Simulation summary

Q: What does PBEsol give for tetragonal InPdMg2 (P4/mmm) (remark: without LO-TO splitting)?
A: The top optical phonon is 295 cm⁻¹.

Q: What does MACE-MPA-0 (machine-learned potential) give for rhombohedral CuFeSr2O6 (R-3) (remark: doubtful; without LO-TO splitting)?
A: The top optical phonon is 430 cm⁻¹.

Task: estimate the r²SCAN result for cubic ZrAg3LiSe4 (P-43m) (remark: without LO-TO splitting).
Answer: top optical phonon 257 cm⁻¹

Q: What does HSE06 give for monoclinic Au3AgLi4S4 (C2/m) (remark: without LO-TO splitting)?
A: The top optical phonon is 387 cm⁻¹.

Q: What does PBEsol give for orthorhombic Pb3HgS2Se2 (Pmm2) (remark: without LO-TO splitting)?
A: The top optical phonon is 196 cm⁻¹.

Task: estimate the MACE-MPA-0+D3(BJ) (machine-learned potential) result for Cu2Bi2O2SSe (P4mm) (+2.4% uniaxial strain along [001], other dimensions held) (remark: without LO-TO splitting).
Answer: top optical phonon 409 cm⁻¹

Q: What does rigid-ion Morse (force field) give for rhombohedral SnCr2NiO6 (R3) (remark: without LO-TO splitting)?
A: The top optical phonon is 805 cm⁻¹.

Task: estimate the PBEsol result for rhombohedral Al5In2P3Sb4 (R3m) (remark: without LO-TO splitting).
Answer: top optical phonon 422 cm⁻¹

Task: estimate the r²SCAN result for tetragonal AlB2N3 (I-4m2) (biaxially strained by -0.5% in the (001) plane) (remark: without LO-TO splitting).
Answer: top optical phonon 1136 cm⁻¹

Task: estimate the LDA result for hexagonal aluminum antimonide (AlSb) (P6_3/mmc) (under biaxial strain of +2% in the (0001) plane, other dimensions fixed) (remark: without LO-TO splitting).
Answer: top optical phonon 276 cm⁻¹
Experiment gives unstrained AlSb (F-43m) a highest zone-centre phonon of 319 cm⁻¹ (infrared reststrahlen reflectivity).

Q: What does PBEsol give for tetragonal AlInCu2Te4 (I-4) (remark: without LO-TO splitting)?
A: The top optical phonon is 296 cm⁻¹.

Q: What does r²SCAN give for CdZnSnSe4 (I-4) (+1% biaxial strain in the (001) plane) (remark: without LO-TO splitting)?
A: The top optical phonon is 239 cm⁻¹.

Task: estimate the HSE06 result for hexagonal SnGaV4C2 (P-6m2) (remark: without LO-TO splitting).
Answer: top optical phonon 684 cm⁻¹

Q: What does Stillinger-Weber (force field) give for monoclinic ordered Hg0.75Zn0.25Te (Pm) (uniaxial ε_[100] = -3.6%, ε⊥ = 0) (remark: without LO-TO splitting)?
A: The top optical phonon is 264 cm⁻¹.

Q: What does r²SCAN give for rhombohedral InGa3AsBi3 (R3m) (in the unit cell of InGa3AsSb3) (remark: without LO-TO splitting)?
A: The top optical phonon is 260 cm⁻¹.

Q: What does PET-OMAD-S+D3(BJ) (machine-learned potential) give for orthorhombic AlInSbBi (Pmm2) (biaxially strained by -1.6% in the (010) plane) (remark: without LO-TO splitting)?
A: The top optical phonon is 313 cm⁻¹.

Q: What does SevenNet-0 (machine-learned potential) give for monoclinic AlGa2InP2As2 (Cm) (remark: without LO-TO splitting)?
A: The top optical phonon is 377 cm⁻¹.

Task: estimate the MACE-MPA-0 (machine-learned potential) result for monoclinic In4Si3GeO14 (Pm) (remark: without LO-TO splitting).
Answer: top optical phonon 989 cm⁻¹

Task: estimate the HSE06 result for rhombohedral MoWTaN3 (R3) (remark: without LO-TO splitting).
Answer: top optical phonon 571 cm⁻¹

Task: estimate the PBEsol result for tetragonal AlBP2 (P-4m2) (in the unit cell of AlBAs2) (remark: without LO-TO splitting).
Answer: top optical phonon 615 cm⁻¹

Q: What does r²SCAN give for GaMo2C MAX phase (P6_3/mmc) (remark: without LO-TO splitting)?
A: The top optical phonon is 611 cm⁻¹.

Task: estimate the MACE-MPA-0 (machine-learned potential) result for trigonal BeCd2SSe2 (P3m1) (remark: without LO-TO splitting).
Answer: top optical phonon 538 cm⁻¹

Q: What does PET-OMAD-S (machine-learned potential) give for trigonal In2NP (P3m1) (under an applied pressure of 1 GPa) (remark: without LO-TO splitting)?
A: The top optical phonon is 530 cm⁻¹.

Q: What does MACE-MPA-0 (machine-learned potential) give for SrAgSn (P63/mmc) (remark: without LO-TO splitting)?
A: The top optical phonon is 129 cm⁻¹.

Q: What does r²SCAN give for monoclinic Al3Ga2O8 (C2/m) (biaxially strained by -2% in the (010) plane) (remark: without LO-TO splitting)?
A: The top optical phonon is 813 cm⁻¹.

Q: What does HSE12s give for tetragonal MoGaO4F (P4/nmm) (remark: without LO-TO splitting)?
A: The top optical phonon is 1060 cm⁻¹.

Task: estimate the PET-OMat-S (machine-learned potential) result for tetragonal CuNi2Nb (P4/mmm) (remark: without LO-TO splitting).
Answer: top optical phonon 237 cm⁻¹

Q: What does PBEsol give for hexagonal close-packed titanium (remark: without LO-TO splitting)?
A: The top optical phonon is 193 cm⁻¹.

Task: estimate the r²SCAN result for tetragonal ZnNiBa4 (P4/mmm) (remark: without LO-TO splitting).
Answer: top optical phonon 112 cm⁻¹

Task: estimate the PBEsol result for orthorhombic Al2In3P3As2 (Imm2) (remark: without LO-TO splitting).
Answer: top optical phonon 407 cm⁻¹

Q: What does MACE-MPA-0 (machine-learned potential) give for tetragonal Ru2MnHf (P4/mmm) (remark: without LO-TO splitting)?
A: The top optical phonon is 222 cm⁻¹.

Q: What does r²SCAN+D3(BJ) give for monoclinic AgBrCl (P2_1/m) ([010] axis strained uniaxially by +2%) (remark: without LO-TO splitting)?
A: The top optical phonon is 236 cm⁻¹.